Simulation summary

Calculations on Ba2WCuO6 (space group I4/mmm) (+1% biaxial strain in the (001) plane) with r²SCAN yield a computed band gap of 0.3 eV. With DD-RSH-CAM, we obtain for KTaO3 (space group Pm-3m) (+2.25% shear strain between [110] and [001]) a computed band gap of 4.2 eV. In experiments on unstrained KTaO3 (Pm-3m), the band gap is 3.6 eV (powder, diffuse reflectance absorption spectroscopy). Calculations on Nb2O5 (space group P-1) with M06 yield a computed band gap of 5.2 eV. In the lab, Nb2O5 (phase not stated) shows a band gap of 3.4 eV (approximate). Calculations on C16H4F6P2S2 (space group P-1, triclinic) with r²SCAN+D3(BJ) yield a computed band gap of 1.6 eV. Calculations on CaMgPH (space group R-3m) (-1% biaxial strain in the (0001) plane) with HSE yield a computed band gap of 2.0 eV. With r²SCAN, we obtain for ZnCN2 (space group R-3m, rhombohedral) a computed band gap of 2.5 eV. When ZnCN2 (I-42d) is measured, the band gap is 4.32 eV (indirect gap). With r²SCAN+D3(BJ), we obtain for CBr4N2S3 (space group Pna21) (at 3 GPa) a computed band gap of 1.4 eV. With LDA, we obtain for CaCr2In4 (space group I4/mmm, tetragonal) (remark: not the ground state) a computed band gap of 0.0 eV. With HSE, we obtain for Mg2Cd2ZnS5 (space group P1, triclinic) a computed band gap of 3.1 eV. Calculations on Cu2GaAlO4 (space group P-3m1, trigonal) ((0001) plane strained biaxially by +1.6%, remaining dimensions unchanged) with PBE0 yield a computed band gap of 3.1 eV. Experiment gives unstrained CuAl0.5Ga0.5O2 (alloy, R-3m) a band gap of 2.84 eV (optical absorption). Calculations on Sn3PtS7Te (space group R3m, rhombohedral) ([0001] axis strained by +3%, remaining dimensions unchanged) with LC-ωPBE yield a computed band gap of 5.6 eV. Calculations on W3Ni (space group Pm-3n, cubic) with TM yield a computed band gap of 0.0 eV. Calculations on Ca2TaSnO6 (space group R3) with GGA-PBEsol yield a computed band gap of 0.0 eV. With PBE0, we obtain for GaAlS3 (space group Cmc21, orthorhombic) a computed band gap of 4.3 eV. Calculations on Sc4CoZnAlGa (space group R3m, rhombohedral) with vdW-DF2 yield a computed band gap of 0.0 eV. Calculations on La4Ru4AlGa (space group C2) (+1.2% biaxial strain in the (100) plane) with TASK yield a computed band gap of 0.0 eV.